Computed values

crystal; symmetry; lab value; method; result
RbSnF3; R-3; RbSnF3 (P21/c): volume 20.64 Å³/atom (296 K, diffraction); r2SCAN+rVV10; volume 20.2 Å^3/atom
Cs2LiCoCl6; Pnnm; -; HSE; calculated band-gap energy 3.49 eV